Ir2Rh7 [P-31m], (11-20) surface, 4.6 Å film by DFT-LDA -> computed band gap 0.00 eV
W2PtPd3, (110)-oriented slab, ≈9-Å-thick layer with the outermost Pd substituted by Ag, indices in the ordered crystal's lattice basis by r2SCAN meta-GGA -> work function 4.96 eV
Zn3Mo2O9 [No. 11] by HSE06 hybrid DFT (remark: doubtful: it includes the strain energy of another functional's geometry) -> formation energy -1.79 eV per atom
Y2Hf2N3(010) surface [No. 12], 5.0 Å slab by HSE06 hybrid DFT -> density of states within about 0.2 eV of the Fermi level 0.518 states/eV per atom
Ni2AuIn2 [No. 127] by MACE-MPA-0 (machine-learned potential) -> shear modulus (Hill average) 26.12 GPa, Young's modulus (Hill average) 71.66 GPa, elastic constant C11 131.1 GPa, elastic constant C12 90.27 GPa, elastic constant C13 83.01 GPa, elastic constant C33 91.95 GPa
Sr2Ag5Al3 [No. 21], point defect Cd_Ag (site 4 of 4), 1 of 15 replaced by GGA-PBEsol -> substitution energy 0.01 eV
Pt2GeSi2 [No. 2], point defect Va_Si[0] (5-fold site), 30-atom cell, chemical potentials of the pure elements by HSE06 hybrid DFT (remark: doubtful: it includes the strain energy of another functional's geometry) -> formation energy 1.96 eV
9R-BaRuO3 [R-3m], Ca substituting for Ba (site 2 of 2), 1 in 6 by DFT-LDA (remark: doubtful: it includes the strain energy of another functional's geometry) -> substitution energy 0.99 eV
Ti3CN2 [No. 129] by GGA-PBEsol -> computed band gap 0.00 eV
Y4AlCl5(010) surface [No. 12], 7.5 Å slab by AM05 -> ionization energy 2.63 eV
Mg4PdAu2 [R-3m], (0001) surface, 14.6 Å film by HSEsol -> computed band gap 0.00 eV
WPd3(100) surface [No. 59], 9.0 Å slab by rev-vdW-DF2 -> work function 5.17 eV
Al5P2AsSb2 [R3m], (11-20) surface, 8.2 Å film by GGA-PBEsol -> electron affinity 4.36 eV
L12 TaCo3 [Pm-3m], Na substituting for Ta, 1 in 8 by r2SCAN meta-GGA -> density of states within about 0.4 eV of the Fermi level 1.013 states/eV per atom
LaPtNiAl [No. 160] by HSE06 hybrid DFT -> density of states within about 0.4 eV of the Fermi level 0.466 states/eV per atom
Au12CuIn3 [No. 38], point defect Va_Au[0] (site 1 of 7), 32 atoms/cell by HISS -> density of states within about 0.4 eV of the Fermi level 0.252 states/eV per atom
HgTl2SnI4 [C2/m], (010) surface, 4.6 Å film by HSE12s -> computed smallest direct gap 2.916 eV
TiTa2Sb [No. 131], point defect Mg_Ti, 1 of 8 replaced by GGA-PBEsol -> substitution energy 1.28 eV
Be2Hf(11-20) surface [No. 191], 3.8 Å slab by DFT-LDA -> density of states within about 0.2 eV of the Fermi level 1.089 states/eV per atom
beta-InSe, point defect Ta_In, 1 of 16 replaced by r2SCAN+D3(BJ) -> net spin moment of the cell 2 μB, largest spin moment on one atom 1.071 μB
Pd6Sn2Te [No. 189], point defect Va_Pd[0] (12-fold site), 27 atoms/cell by GGA-PBEsol -> density of states within about 0.4 eV of the Fermi level 0.372 states/eV per atom
ordered Ba0.25Sr0.75S [No. 123], point defect Va_S[0] (next to 6 Sr), 32 atoms/cell by r2SCAN meta-GGA -> net spin moment of the cell 0.000 μB, largest spin moment on one atom 0.000 μB
FeNi5Pt8In2 [No. 69] by r2SCAN+rVV10 -> magnetic moment 0.60 μB per atom
Mg3Y2Au2 [No. 65] by rMS-RPBEl -> formation energy -0.54 eV per atom
SrMg2Rh(11-20) surface [No. 160], 4.6 Å slab by HSE06 hybrid DFT -> density of states within about 0.2 eV of the Fermi level 0.422 states/eV per atom
ordered GaP0.6As0.4(010) surface [No. 44], 9.8 Å slab by GGA-PBEsol -> surface energy 0.72 J/m²
Ti2CGe [No. 166], point defect Ge_Ti[0], 28-atom cell, chemical potentials of the pure elements by HSE06 hybrid DFT (remark: doubtful: it includes the strain energy of another functional's geometry) -> formation energy 3.92 eV
Sr2Cu2CoO2Se2 [No. 139] by GGA-PBEsol -> lattice constant a 3.878 Å, lattice constant c 19.15 Å; vs expt.: a = 4.049, c = 18.357 Å (powder X-ray diffraction)
BeHg4Te5(010) surface [No. 8], 8.9 Å slab by r2SCAN meta-GGA -> surface energy 0.14 J/m²
ordered Sn0.5Si1.5GeC [No. 42], point defect Va_Si[0] (site 1 of 2), 32-atom cell, chemical potentials of the pure elements by PET-MAD-S 1.6 (machine-learned potential) (remark: doubtful: it relaxed to a cell whose proportions differ from the given one's by over 8%) -> formation energy -0.11 eV
BaAg12 [No. 12] by HSE06 hybrid DFT (remark: doubtful) -> density of states within about 0.4 eV of the Fermi level 0.234 states/eV per atom
RuPdGa2 [P4/mmm] by GGA-PBEsol -> volume 13.8 Å³ per atom